Calculated properties

compound & space group & system & measured & functional & result \\
\hline
1T-TaS2 & P-3m1 & sheet, 2 layers & - & PBE+D3(BJ) & density of states within about 0.2 eV of the Fermi energy 0.486 states/eV per atom \\
FeNi & C2/m & - & FeNi (alloy, Fm-3m): ordered moment 2.6 μB (for Fe, neutron diffuse scattering) & DFT-r2SCAN & density of states within about 0.2 eV of the Fermi energy 0.690 states/eV per atom; average v_F 3.775 10⁵ m/s; spin polarisation near the Fermi level -61.81 %; largest atomic spin magnetic moment 2.863 μ_B \\